Within SevenNet-0 (machine-learned potential), Mo2Rh2Cu [I4mm] is found to have a C44 of 70.94 GPa.

Within GGA-PBEsol, a 2D slab of Sn2Sc2S5 is found to have an E_vac − E_CBM of 5.5 eV.

In4AlGaN6 [Cm] was studied in HSE03, where its calculated lowest direct band-gap energy E_dir equals 1.320 eV.

Within BLYP, M'-type TaYO4 (at p = 2.5 GPa) is found to have a hole eff. mass (directional harmonic avg.) of 1.971 m_e.

A 2D slab of C (ε_biax = -1.6% in plane) was studied in PET-OMat-S (machine-learned potential), where its strain energy equals 17.68 meV atom⁻¹ and its avg. in-plane σ2D (tension > 0) equals -6.965 N/m.

WZrO5 [Pmn21] (biaxially strained by +1.2% in the (010) plane) was studied in GGA-PBEsol, where its unit cell dimension a equals 3.885 Å, its unit-cell edge length b equals 3.882 Å, its c equals 13.55 Å, its density ρ equals 5.770 g/cm^3, its mean NN distance equals 1.902 Å and its minimum first-shell coordination distance d_min of O equals 1.780 Å.

Within rigid-ion Morse (force field), ZnMgSi4O10 [Amm2] (remark: doubtful: it relaxed to a cell whose proportions differ from the given one's by over 8%; without LO-TO splitting) is found to have a highest phonon wavenumber at q = 0 (without LO–TO splitting) of 932 cm⁻¹.

V4BiLiO12 [P-1] was studied in LDA+U, where its hole eff. mass (directional harmonic avg.) equals 0.866 m_e.

Ni2Al3 [R-3m] was studied in SevenNet-l3i5 (machine-learned potential), where its cell volume per atom equals 14 Å3/atom.

Sn3S5Se [P3m1] ((0001) plane strained biaxially by -2.25%, remaining dimensions unchanged) was studied in LDA, where its conduction-band effective mass equals 0.29 m_e.

InSc4N5 [R-3m] was studied in GGA-PBE, where its unit cell dimension a equals 3.231 Å, its c equals 39.28 Å, its density ρ equals 5.117 g/cm^3, its mean NN distance equals 2.268 Å, its minimum first-shell coordination distance d_min of N equals 2.246 Å and its maximum first-shell N–neighbour separation r_max equals 2.328 Å.

Within GGA-PBE, ZrCo3B2 [P6/mmm] is found to have a formation energy per atom of -0.6 eV/atom.

Nb3Ta2C5 [Immm] (-0.75% [100] uniaxial strain) was studied in GGA-PBEsol, where its cell volume per atom equals 11 Å3/atom.

TlBiSe2 [R-3m] was studied in GGA-PBE (remark: doubtful: the gap is so narrow that the bands may be inverted), where its conduction-band effective mass equals 0.10 m_e.

Cd3PbSe2Te2 [Pm] was studied in SevenNet-l3i5 (machine-learned potential) (remark: without LO-TO splitting), where its highest phonon wavenumber at q = 0 (without LO–TO splitting) equals 164 cm⁻¹.

VCdAg2F8 [I-4] was studied in r²SCAN, where its magnetic moment equals 0.1 μB/atom.

HfV4S5Se5 [P3m1] (at 1 GPa) was studied in optB86b-vdW, where its magnetic moment equals 0.2 μB/atom.

Within rSCAN, BiAgSeTe [R3m] (biaxially strained by +2.4% in the (11-20) plane) is found to have a calculated E_gap of 0.5 eV.

Within SCAN, SnGe5Si2 [P3m1] (P3m1 order with 10% unlike pairs) is found to have a cell volume per atom of 23 Å3/atom.

Sn6C5 [C2/m] (sheared by +4.5% between the [010] and [001] axes) was studied in GGA-PBEsol, where its density of electronic states g(E) within roughly 0.4 eV on either side of the Fermi level equals 0.291 states/eV per atom, its strain energy equals 6.284 meV atom⁻¹ and its tangential stress equals 2.885 GPa.

Within PET-OMat-S (machine-learned potential), Al4IrPt3 [R3] is found to have a C44 of 75.78 GPa.

Within GLLB-SC, AlB3N4 [Pmm2] (at p = 3 GPa) (remark: doubtful) is found to have a hole eff. mass (directional harmonic avg.) of 1.262 m_e.

Within r²SCAN, Pb2Ge3Si7 [Cm] is found to have a density ρ of 4.930 g/cm^3, a mean NN distance of 2.429 Å, a unit cell dimension a of 21.65 Å, a unit-cell edge length b of 3.890 Å, a c of 6.629 Å and an angle between the a and c axes of the conventional cell of 90.20 deg.

Within MACE-MPA-0 (machine-learned potential), Co4MoTi [F-43m] (remark: without LO-TO splitting) is found to have a highest phonon wavenumber at q = 0 (without LO–TO splitting) of 312 cm⁻¹.

GaInSb2 [P3m1] was studied in GGA-PBEsol (remark: doubtful), where its modulus of rigidity (Hill average) equals 24.04 GPa, its E_Hill equals 61.39 GPa, its C11 equals 79.54 GPa, its C12 equals 30.86 GPa, its C13 equals 23.61 GPa and its C33 equals 97.54 GPa.

Ti4Si3Ge [P2/m] (at p = 5 GPa) was studied in GGA-PBEsol, where its density of electronic states g(E) within roughly 0.2 eV on either side of the Fermi level equals 0.570 states/eV per atom.

A 2D slab of HSnPS3 was studied in HSEsol, where its valence band maximum below the vacuum level equals 6.3 eV.

Within PET-MAD-S 1.6 (machine-learned potential), Ni2PtRuSi4 [Pm] (+1.5% [100] uniaxial strain) is found to have a cell volume per atom of 13 Å3/atom.

Experimentally, NbN (Fm-3m) has a volume of 10.52 Å³/atom (diffraction). Within rev-vdW-DF2, delta-NbN is found to have a cell volume per atom of 11 Å3/atom.

InCu2Ag [F-43m] was studied in r2SCAN+SOC, where its cell volume per atom equals 15 Å3/atom.

Ti2NP [R-3m] was studied in GGA-PBE, where its unit cell dimension a equals 3.181 Å, its c equals 16.99 Å, its density ρ equals 4.706 g/cm^3 and its mean NN distance equals 2.236 Å.

In the lab, Fe (Im-3m) shows a volume of 11.77 Å³/atom (300 K, diffraction). Fe [I4/mmm] was studied in LDA (remark: doubtful), where its cell volume per atom equals 10 Å3/atom.